Computed values

TlPbI₃ (space group No. 63) by GGA-PBEsol (remark: doubtful) → hole mass (harmonic mean over directions) 0.636 m_e
ordered Al₀.₅Ga₀.₅N (space group No. 156), 1:1 superlattice by MACE-MPA-0 (machine-learned potential) → volume 11.2 Å³ per atom
BaCaNCl (space group No. 160) by B3LYP → computed band gap 3.17 eV
ordered LiBr₀.₅Cl₀.₅ (space group No. 166), 1:1 superlattice by revPBE+D3(BJ) → volume 17.5 Å³ per atom
FeCoNi (space group I4mm) by GGA-PBEsol → formation energy 0.01 eV per atom
TaNbCN (space group No. 25), 2:2 superlattice by GGA-PBE → volume 11.2 Å³ per atom
MnPtSe2 (space group Pmma) by GGA-PBEsol → density 9.616 g/cm³, mean distance to the nearest neighbour 2.550 Å, lattice constant a 5.519 Å, lattice constant b 3.638 Å, lattice constant c 7.017 Å, mean distance from Se to its 6 nearest neighbours 2.616 Å
TiCo₂Al (space group No. 123) by r2SCAN meta-GGA → magnetic moment 0.29 μB per atom; vs experimental value: TiCo2Al (L2_1, Fm-3m): saturation moment per atom 0.177 μB
Pt₂NiPdSi₄ (space group No. 6), 1:1 superlattice by GGA-PBE → volume 14.5 Å³ per atom
ordered GaSe₀.₅S₀.₅, atomically thin sheet by DFT-LDA (remark: doubtful) → ionization energy 6.21 eV
ordered NiGa₀.₅Al₀.₅ (space group No. 123) by MACE-MPA-0 (machine-learned potential) → volume 12.2 Å³ per atom
K₄Ag₂AsP (space group No. 38), 1:1 superlattice by PBE+D3(BJ) → computed band gap 1.26 eV
YAgMg (space group No. 194) by PET-MAD-S 1.6 (machine-learned potential) → volume 23.2 Å³ per atom; vs experimental value: YAgMg (P-62m): volume 23.37 Å³/atom (diffraction)
SrPdPt (space group No. 115), 2:2 superlattice by PET-OMat-S (machine-learned potential) → bulk modulus 95 GPa
Sc₂AlGaN₄ (space group No. 156), 2:2 superlattice by GGA-PBEsol → computed band gap 2.38 eV
full-Heusler VCo₂Sn by DFT-LDA → computed band gap 0.00 eV